Computed values

| crystal | symmetry | case | functional | result | experiment |
|---|---|---|---|---|---|
| LuCu6Al6 | Immm | -1.6% equibiaxial strain in (001) | PBE | lattice constant a 4.996 Å; cell parameter along the b axis 8.438 Å; c 8.794 Å; volumetric mass density 6.434 g/cm3; mean nearest-neighbour (NN) spacing 2.567 Å; distance from copper to the closest atom in its first coordination shell 2.497 Å | - |
| MoSeTe | P63mc | +0.8% equibiaxial strain in (0001) | PBE+D3(BJ) | lattice constant a 3.407 Å; c 13.10 Å; volumetric mass density 7.629 g/cm3; mean nearest-neighbour (NN) spacing 2.598 Å; distance from molybdenum to the closest atom in its first coordination shell 2.542 Å; maximum distance from Mo to its first-shell neighbors 2.710 Å | - |
| Li2TaNbO6 | R3 | [0001] axis strained uniaxially by -1.5% | PBEsol | lattice constant a 5.160 Å; c 13.59 Å; volumetric mass density 6.101 g/cm3; mean nearest-neighbour (NN) spacing 1.932 Å; distance from niobium to the closest atom in its first coordination shell 1.900 Å; maximum distance from Nb to its first-shell neighbors 2.074 Å | - |
| BaSrZr2O6 | Amm2 | - | PBEsol | lattice constant a 8.317 Å; cell parameter along the b axis 5.884 Å; c 5.898 Å; volumetric mass density 5.792 g/cm3; mean nearest-neighbour (NN) spacing 2.212 Å | - |
| WMoS2Se2 | P3m1 | -1% equibiaxial strain in (0001) | PBE+D3(BJ) | lattice constant a 3.179 Å; c 12.44 Å; volumetric mass density 7.657 g/cm3; mean nearest-neighbour (NN) spacing 2.441 Å; distance from sulfur to the closest atom in its first coordination shell 2.396 Å; maximum distance from S to its first-shell neighbors 2.405 Å | - |
| HgZnSTe | P3m1 | - | PBEsol | lattice constant a 4.222 Å; c 6.888 Å; volumetric mass density 6.647 g/cm3; mean nearest-neighbour (NN) spacing 2.454 Å | - |
| HfReSe4 | P2/m | pressure: 4 GPa | PBE+D3(BJ) | lattice constant a 5.890 Å; cell parameter along the b axis 3.401 Å; c 5.839 Å; volumetric mass density 9.663 g/cm3; mean nearest-neighbour (NN) spacing 2.552 Å; average nearest-neighbor distance at the 6-coordinate Re site 2.540 Å | - |
| β-lithium sulfate | - | [010] axis strained uniaxially by -1% | PBE | lattice constant a 8.565 Å; cell parameter along the b axis 4.958 Å; c 8.379 Å; volumetric mass density 2.155 g/cm3; mean nearest-neighbour (NN) spacing 1.619 Å; distance from oxygen to the closest atom in its first coordination shell 1.489 Å | Li2SO4 (P21/c): a = 8.474 Å (diffraction, on the paper's own axes); unstrained Li2SO4 (monoclinic, P21/c): density = 2.22 g/cm³ |